Simulation summary

formula; symmetry; case; functional; remark; computed Eg [eV]; experiment
MgMnC2O6; R-3; -; HSE03; -; 5.1; -
tetragonal PbTiO3; P4mm; -; PBE0; -; 4.0; -
PbRuO3; Pm-3m; -; revPBE; -; 0.0; -
InBPSb; R3m; -; DFT (PBEsol); -; 0.4; -
Si2GeO6; C222; +2% (010) biaxial strain, out-of-plane dimension fixed; mBJ; -; 7.0; -
zinc-blende AlP; -; -; HSE06@PBE; -; 2.3; band gap = 2.4 eV (300 K)
matlockite-type YOCl; -; -; HSE06@PBE; -; 6.7; -
TaBiS5; Pm; -; DFT (PBEsol); doubtful; 0.2; -
Zr6GaSn; P-6m2; cell parameters taken from Ti6GaSn; DFT (PBE); -; 0.0; -
diopside (CaMgSi2O6); C2/c; (001) in-plane biaxial strain of -1%; DFT (PBEsol); -; 5.1; -
Y2Zn17; R-3m; +2.4% [0001] uniaxial strain; DFT (PBEsol); -; 0.0; -
ordered InP0.375As0.625; Amm2; -; PBEsol+SOC; -; 0.0; -
α-LiGaO2; R-3m; +2.4% axial strain along [11-20] at fixed cross-section; WC; -; 3.7; unstrained LiGaO2 (Pna21): band gap = 5.6 eV (powder, optical band gap)
InAl5Sb6; C222; +1.2% [100] uniaxial strain; HSE06@PBE; -; 1.6; -
NaLaTi2O6; P4/mmm; -; GW (G0W0@PBEsol); -; 3.6; -
In2GaP3; Cm; cell parameters taken from In2GaAs3; LAK; -; 1.1; -
ordered Sc0.5Ga0.5N; P3m1; -; DFT (PBE); -; 2.2; -
ordered ZnS0.5Se0.5; P3m1; +3% (11-20) biaxial strain, out-of-plane dimension fixed; HSE06@PBE; -; 2.1; -
ZnS; P3m1; -3.6% (0001) biaxial strain, out-of-plane dimension fixed; DFT (PBE); -; 2.2; unstrained ZnS (phase not stated): band gap = 3.8 eV (direct)
ordered InSe0.5S0.5; Pmn2_1; -; LAK; -; 2.1; -
ScTlS2; P6_3/mmc; (10-10) in-plane biaxial strain of +2%; DFT-LDA; -; 0.6; unstrained ScTlS2 (P63/mmc): band gap = 1.51 eV (optical)
ordered WSe1.25Te0.75; Pm; -; HSE06@PBE; -; 1.3; -
PtNiGeSi; Pm; at 5 GPa; DFT (PBE); -; 0.0; -
InIO3; P6_322; cell parameters taken from LiIO3; DFT (PBEsol); -; 0.0; -
ordered PbHf0.5Ti0.5O3; Pmm2; (001) in-plane biaxial strain of +0.5%; HSE06 hybrid DFT; -; 3.6; -
4H-SiC; -; +1.5% (0001) biaxial strain, out-of-plane dimension fixed; HSE06@PBE; -; 3.2; unstrained SiC (4H, P63mc): band gap = 3.26 eV (300 K)
Rb2NiTe2; Immm; +3% shear strain between [100] and [010]; DFT (PBE); -; 0.4; -
GeHf2O6; C222; +1% biaxial strain in the (100) plane; HSE06@PBE; -; 6.0; -
alpha-NaVO3; C2/c; (100) in-plane biaxial strain of -0.5%; DFT-LDA; -; 3.1; unstrained NaVO3 (C2/c): band gap = 3.1 eV (powder, 295 K, diffuse reflectance)
YSc2InN4; Pmm2; +2.4% (001) biaxial strain, out-of-plane dimension fixed; DFT (PBE); -; 0.8; -
ordered Cd0.5Hg0.5Br2; -; free-standing 2D crystal, uniaxially strained in-plane by +0.8%, normal to a shortest lattice vector; DFT (PBE); -; 2.2; -
TiTaO4; P-4m2; under 4 GPa; r2SCAN meta-GGA; -; 0.0; -